Calculated properties

MgFe2O4 in R-3m by DFT-r2SCAN → volume 11 Å³/atom; vs observed: MgFe2O4 (P4122): volume 9.98 Å³/atom (diffraction)
YCu3O3 in P2/c by DFT-r2SCAN → volume 14 Å³/atom
Ta2MoN5 in P2/c by DFT-r2SCAN → volume 13 Å³/atom
MgGeAs2 in P212121 by r2SCAN+rVV10 → volume 26 Å³/atom
ScAlP2 in Pmn2_1 by r2SCAN+rVV10 → volume 20 Å³/atom
Zn4AsSe2I in I-42m by r2SCANh → volume 25 Å³/atom
ZnSnS in P-3m1 by r2SCAN+rVV10 → volume 25 Å³/atom
Zn2CrS4 in Cm by r2SCAN+rVV10 → volume 19 Å³/atom
InSbSiSe5 in P3m1 by r2SCAN+rVV10 → volume 27 Å³/atom
Li5Rh3O8 in R-3m by DFT-r2SCAN → volume 9 Å³/atom
FeGeTe3 in Cmc2_1 by r2SCAN+rVV10 → volume 27 Å³/atom
Ca3La2N4 in Cm by DFT-r2SCAN → volume 19 Å³/atom
BiRhRuO6 in C2 by r2SCAN+rVV10 → volume 12 Å³/atom
Sr2CrTiO6 in Cmmm by r2SCAN+U → volume 12 Å³/atom
SnSi5 in P-3m1 by DFT-r2SCAN → volume 22 Å³/atom
LuCoC in P4/mmm by DFT-r2SCAN → volume 14 Å³/atom
Pt3CuGe4 in Pm by r2SCAN+rVV10 → volume 16 Å³/atom
Cr3O4 in I4_1/amd by r2SCANh → volume 10 Å³/atom
ScMg2Si2 in P21/m by DFT-r2SCAN → volume 20 Å³/atom
ScS2 in Immm by r2SCAN+rVV10 → volume 19 Å³/atom
tellurite (TeO2) by HSE06+D3 → volume 15 Å³/atom; vs observed: volume 15.36 Å³/atom (diffraction)
Co2Mn2Si3PN8 in P-4 by DFT-r2SCAN → volume 10 Å³/atom
Sr3GaO2 in Cmcm by DFT-r2SCAN → volume 21 Å³/atom
ScAs3Se6 in P-1 by r2SCAN+rVV10 → volume 24 Å³/atom
Ag2ZnPtS4 in C2/m by r2SCAN+rVV10 → volume 18 Å³/atom
In3AsS6 in C2/m by r2SCAN+rVV10 → volume 22 Å³/atom
In2V2Te5 in P3m1 by r2SCAN+rVV10 → volume 29 Å³/atom
MgGe2O5 in P-1, non-spin-polarized by r2SCAN+U → volume 10 Å³/atom
LaAcCu2O6 in R32 by r2SCAN+U → volume 12 Å³/atom
CaCuMgVSe4 in P2_1/m by DFT-r2SCAN → volume 22 Å³/atom
Tl3LuCd4Zn6Mn2Sc2S18 in P2/m by DFT-r2SCAN → volume 23 Å³/atom
BaMgO2 in Pnma by DFT-r2SCAN → volume 15 Å³/atom